Computed values

Compound	Symmetry	Functional	Remark	Highest zone-center phonon frequency [cm-1]	observed
rhombohedral Ge₄Si	R3m, no. 160	GFN1-xTB (tight binding)	without LO-TO splitting	318	-
Mg2Si	Fm-3m	PET-OMAD-S (machine-learned potential)	without LO-TO splitting	279	highest zone-centre phonon = 266.9 cm⁻¹ (300 K, infrared-active TO mode)